DFT results

DFT-LDA gives WMoSe2S2 (space group No. 187) a calculated widest gap near the Fermi level of 0.865 eV and a calculated gap between filled and empty levels of 0.865 eV. Experiment gives WMoSe2S2 (alloy, P63/mmc) an optical gap of 1.74 eV (nanostructure, UV-Vis absorbance). r2SCAN meta-GGA gives the neutral point defect Li_i in GeC3 (space group No. 115) (32 atoms per supercell) a calculated widest gap near the Fermi level of 1.511 eV and a calculated gap between filled and empty levels of 0.000 eV. DFT (PBEsol) predicts that the point defect Si_Al (site 2 of 2) in lithium aluminum hexahydride (space group No. 148) (1/4 substitution) has a calculated widest gap near the Fermi level of 2.592 eV and a calculated gap between filled and empty levels of 0.000 eV. DFT-LDA gives the point defect Br_S in 2H-zinc sulfide (1/18 substitution) a calculated widest gap near the Fermi level of 1.793 eV and a calculated gap between filled and empty levels of 0.000 eV. Measurements on undoped ZnS (2H, P63mc) find a band gap of 3.91 eV (2 K, gap at Gamma). HSE06@PBE predicts that the point defect Ga_Pb (site 1 of 2) in Pb2WMoO8 (space group No. 5) (1/4 substitution) has a calculated widest gap near the Fermi level of 1.521 eV, a calculated gap between filled and empty levels of 1.502 eV, a net spin moment of the cell of 1 μB and a largest spin moment on one atom of 0.333 μB. HSE06 hybrid DFT gives Cu6As2P3Br3 (space group No. 146) a calculated widest gap near the Fermi level of 1.177 eV and a calculated gap between filled and empty levels of 1.177 eV. DFT (PBE) predicts that the neutral point defect Ga_Sc in Sc2InGaO6 (space group No. 164) (30 atoms per supercell) has a calculated widest gap near the Fermi level of 2.176 eV and a calculated gap between filled and empty levels of 2.176 eV. DFT (PBEsol) gives the point defect Se_I in B1 sodium iodide (1/16 substitution) a calculated widest gap near the Fermi level of 3.226 eV and a calculated gap between filled and empty levels of 0.000 eV. In experiments on undoped NaI (Fm-3m), the band gap is 5.9 eV (300 K, Tl-activated scintillator). HSE06 hybrid DFT gives the point defect F_O in rutile titanium dioxide (1/16 substitution) a calculated widest gap near the Fermi level of 3.318 eV and a calculated gap between filled and empty levels of 0.000 eV. In the lab, undoped TiO2 (rutile, P42/mnm) shows a band gap of 3.03 eV. DFT-LDA gives the point defect Cl_S (next to 3 Cd and 1 Zn) in MgCd2ZnS4 (space group No. 6) (25% Cl doping) a calculated widest gap near the Fermi level of 0.452 eV and a calculated gap between filled and empty levels of 0.000 eV. DFT (PBEsol) gives Al substituting for Mg (site 1 of 3) in wadsleyite (Mg2SiO4) (space group Imma) (1 in 8) a calculated widest gap near the Fermi level of 2.885 eV and a calculated gap between filled and empty levels of 0.241 eV. When undoped Mg2SiO4 (forsterite, Pnma) is measured, the band gap is 7.8 eV. HSE06@PBE predicts that Rb on the K site (20-fold site) in K3NaS2O8 (space group P-3m1) (1 in 9) has a calculated widest gap near the Fermi level of 7.394 eV and a calculated gap between filled and empty levels of 7.394 eV.